First-principles data

Calculations on BaFeO3 in C2/m with r2SCAN+U yield a formation energy of -2.12 eV/atom. With HSE06, we obtain for Li3LuBi2 in P-3m1, No. 164 a magnetic moment of 0.00 μB/atom. With r2SCAN+U, we obtain for Tl2CuCoCl6 in Cmc2_1, No. 36 a calculated band gap of 0.43 eV. With r2SCAN+rVV10, we obtain for silver bismuth tetraiodide (AgBiI4) in P2/m, No. 10 a magnetic moment of 0.00 μB/atom. Calculations on Li5Ni3Ga4 in P-3m1, No. 164 with r²SCAN yield a magnetic moment of 0.00 μB/atom. Calculations on alpha-lead fluoride with HSE06 yield a calculated least direct gap of 5.79 eV. As measured, PbF2 (CaF2 type, Fm-3m) has a band gap of 5.0 eV (approximate). With PBE, we obtain for clinopyroxene NaCrGe2O6 a volume of 11.9 Å³/atom. Measurements on it find a volume of 11.41 Å³/atom (295 K, diffraction). With G0W0@r2SCAN, we obtain for BeMoN2 in R3m, No. 160 (start: r²SCAN) a least direct gap by G0W0 from r2SCAN of 1.62 eV and an excess of the least direct gap over the band gap by G0W0 from r2SCAN of 0.13 eV. With PBE, we obtain for TlOCN in Ima2, No. 46 a formation energy of -0.48 eV/atom. Calculations on CsScTeS in Pnma, No. 62 with r²SCAN yield a density of 4.43 g/cm³, an energy above competing phases of 58 meV/atom and a cohesive energy of 4.18 eV/atom. Calculations on TlBiF4 in Pmn2_1, No. 31 with G0W0 with spin-orbit coupling yield a calculated band gap of 5.46 eV. Calculations on Ni3O2(AsO4) in P-1, No. 2 with r2SCAN+U yield a density of 5.55 g/cm³ and a states at Fermi level of 0.06 per eV per atom. With r2SCAN+rVV10, we obtain for LiScBr4 in Pmc2_1, No. 26 a density of 3.88 g/cm³, an energy above competing phases of 24 meV/atom and a cohesive energy of 3.82 eV/atom. With r2SCAN+U, we obtain for Li3NiO2F2 in I4/mmm, No. 139 a formation energy of -2.20 eV/atom. Calculations on CrB-type CaSi in Cmcm with r2SCAN+rVV10 yield a calculated band gap of 0.00 eV. With r2SCAN+U+rVV10, we obtain for MnI2 in Pnma a volume of 33.7 Å³/atom. With r2SCAN+rVV10, we obtain for Ba2Cu3O4Cl2 in I4/mmm, No. 139 a largest atomic moment of 0.64 μB, a magnetisation of 0.00 T and a lead of parallel spins over the best other order of -53 meV per magnetic atom. Experimentally, Ba2Cu3O4Cl2 (I4/mmm) has an ordered moment of 0.61 μB (for Cu, 5 K, neutron powder diffraction). Calculations on TaOIBr in C2/m with r2SCAN+rVV10 yield a calculated band gap of 1.25 eV. With HSE06, we obtain for KAu3S2 in P-3m1 a calculated band gap of 2.02 eV. With HSE06, we obtain for Hf7O8N4 in P-1 a calculated band gap of 3.92 eV. Calculations on Ba2Mg3PtZn4 in Pmm2, No. 25 with r²SCAN yield a volume of 23.9 Å³/atom. With r2SCAN with independent particles and HSE06's gap, at long wavelengths, we obtain for pyrite-type magnesium ditelluride (gap: HSE06, wavelength: 500, thickness: 500) a long-wave refractive index by independent particles of 2.90 and a long-wave birefringence by independent particles of 0.000. With r2SCAN+U, we obtain for Rb2NiFeO4 in P2221 a volume of 16.5 Å³/atom. With r2SCAN+rVV10, we obtain for GdBi3O6 in C2/m a formation energy of -1.90 eV/atom. With PBE, we obtain for Pd9As in C2/m a volume of 15.4 Å³/atom. With HSE06, we obtain for high tridymite (silica) a calculated band gap of 7.16 eV. Experimentally, SiO2 (amorphous, fused silica) has a band gap of 9.0 eV (298 K). With r²SCAN, we obtain for Cr2O3 in R-3c a calculated least direct gap of 2.63 eV. When Cr2O3 (corundum, R-3c) is measured, the smallest direct gap is 3.2 eV (film, 300 K, UV-Vis-IR absorption). Calculations on TlOBr in Pmmn, No. 59 with vdW-DF3-opt2 yield a volume of 23.2 Å³/atom. Calculations on Ti4TaC2N3 in R-3m, No. 166 with r²SCAN yield a volume of 10.0 Å³/atom. Calculations on AgTiF5 in Imma, No. 74 with r2SCAN, harmonic yield a lowest optical phonon at Γ (negative if imaginary) by r2SCAN of -76 cm⁻¹, a highest phonon at Γ without the LO shift by r2SCAN of 681 cm⁻¹, a lowest phonon among the waves that double the cell (negative if imaginary) by r2SCAN of -69 cm⁻¹, a most imaginary phonon (negative, or 0 if there is none) by r2SCAN of -76 cm⁻¹ and a top of the phonon spectrum by r2SCAN of 750 cm⁻¹. Calculations on Zr2Tc3Si in P63/mmc with r²SCAN yield a density of 8.45 g/cm³, an energy above competing phases of 97 meV/atom, a cohesive energy of 6.36 eV/atom and a states at Fermi level of 0.75 per eV per atom. Calculations on Cr3V2O10 in P4_2/mnm, No. 136 with r2SCAN+U yield a formation energy of -2.27 eV/atom.